[BLYP] rock-salt scandium nitride [Fm-3m], under biaxial strain of -3% in the (001) plane (remark: without LO-TO splitting): highest-frequency Γ mode without LO–TO splitting = 349 cm⁻¹; vs measured: ScN (Fm-3m): highest zone-centre phonon 340.7 cm⁻¹ (film, spectroscopic ellipsometry)
[HSE06 hybrid DFT] rhombohedral SnSi11 [R3], +4.5% biaxial strain parallel to (0001), zero out-of-plane strain: computed lowest direct bandgap = 0.830 eV
[HSE06 hybrid DFT] SnSSe, nanosheet, isotropic in-plane strain of +3% (remark: doubtful): ionization energy = 7.16 eV
[DFT (PBE)] hexagonal SnTi2 [P63/mmc], P = 5 GPa (remark: doubtful): DOS within ~0.2 eV of EF = 0.540 states/eV per atom